First-principles data

With revPBE, we obtain for tetragonal ordered In₀.₅Sc₀.₅N in P4̄m2 a heat of formation of -0.81 eV per atom. Experiment gives YSn3 (Pm-3m) a formation enthalpy of -209.2 kJ/mol (calorimetry). With PET-OMAD-S (machine-learned potential), we obtain for AuCu3-type YSn₃ a heat of formation of -0.52 eV per atom. Measurements on W3Si (Pm-3n) find a density of 16.2 g/cm³ (X-ray) and a = 4.91 Å (A15). With PBEsol, we obtain for A15 W3Si in Pm-3n a ρ of 16.32 g/cm^3, an avg. NN distance rNN of 2.524 angstrom, a cell length a of 4.904 angstrom and an average nearest-neighbor distance at the 14-coordinate W site of 2.850 angstrom. Calculations on orthorhombic LiC in Immm (+0.8% biaxial strain in the (001) plane) with PBEsol yield a shear modulus (VRH average) of 29.27 GPa, a VRH-averaged elastic modulus E of 71.22 GPa, a strain-induced change in total energy of 0.488 meV atom⁻¹, a half-trace of the in-plane stress tensor (compression negative) of 0.996 GPa and a Poisson's ratio from the Hill-averaged bulk and shear moduli of 0.217. Calculations on tetragonal GaAl₂As₃ in I4̄m2 (on the lattice of GaAl2P3) with r²SCAN yield a calculated minimum direct energy gap of 1.878 eV. Calculations on cubic NbWMo₂ in Fm3̄m with LDA yield a heat of formation of -0.11 eV per atom. Experimentally, HfB2 (P6/mmm) has a volume of 9.90 Å³/atom (diffraction). Calculations on AlB2-type HfB₂ in P6/mmm with r²SCAN yield a mean atomic volume of 9.9 A^3/atom. When TiH2 (Fm-3m) at ambient pressure is measured, the band gap is 0 eV (metallic, no gap). Calculations on fluorite-type TiH₂ (at 4.5 GPa) with PBEsol yield a calculated VBM–CBM gap of 0.00 eV.